HfMoW2O10 [Cm, #8] was studied in DFT-PBEsol, where its magnetization M equals 0.09 μB per atom.
DyPtSb [I-4m2, #119] (under 6 GPa pressure) was studied in DFT-r2SCAN, where its magnetization M equals 0.00 μB per atom.
Within TASK, CePt2Zn3 [P6/mmm, #191] (-3% biaxial strain in (0001), no Poisson relaxation) is found to have a magnetization M of 0.13 μB per atom.
PdCo2Pt5Ni2 [P2/m, #10] was studied in DFT-PBEsol, where its magnetization M equals 0.70 μB per atom.
Within DFT (LDA), RuNi2Pt2Pd [P4/mmm, #123] (+2% biaxial strain parallel to (001)) is found to have a magnetization M of 0.19 μB per atom.
Experiment gives unstrained RbCrS2O8 (P-3) a saturation moment per atom of 0.25 μB (powder, 1.8 K, magnetisation against field). RbCrS2O8 [P-3, #147] (applied [0001]–[1-100] shear of +3.6%) was studied in TASK, where its magnetization M equals 0.25 μB per atom.
KLiIrCl6 [P312] was studied in DFT (LDA), where its magnetization M equals 0.10 μB per atom.
Co5Ru4 [I4/mmm, #139] (in the Co5Pt4 lattice) was studied in DFT-r2SCAN, where its magnetization M equals 1.39 μB per atom.
Within DFT-PBEsol, cubic perovskite samarium nickelate (input structure in space group P4/mmm) is found to have a magnetization M of 0.94 μB per atom.
manganese ditelluride [P63mc, #186] was studied in r2SCAN+rVV10, where its magnetization M equals 1.05 μB per atom.
MnCo2Pd9 [P4/mmm] (on the lattice of MnCo2Ni9) was studied in DFT-PBEsol, where its magnetization M equals 0.73 μB per atom.
NpPd2Si2 [I4/mmm] (+2.4% biaxial strain in the (110) plane) was studied in DFT-PBEsol (remark: not the ground state), where its magnetization M equals 0.76 μB per atom.
Within GAM, Ba2FeTaO6 [P4/mmm] (-1.6% biaxial strain in the (001) plane) (remark: not the ground state) is found to have a magnetization M of 0.46 μB per atom.
Within DFT-PBEsol, Ca2Co3Au [R-3m, #166] is found to have a magnetization M of 0.59 μB per atom.
Ca2ScFe3O8 [Cm, #8] was studied in DFT-r2SCAN, where its magnetization M equals 1.07 μB per atom.
V2GaS4 [I41/amd, #141] (uniaxial strain ∥ [110]: -1%) was studied in DFT-HSE06, where its magnetization M equals 0.00 μB per atom.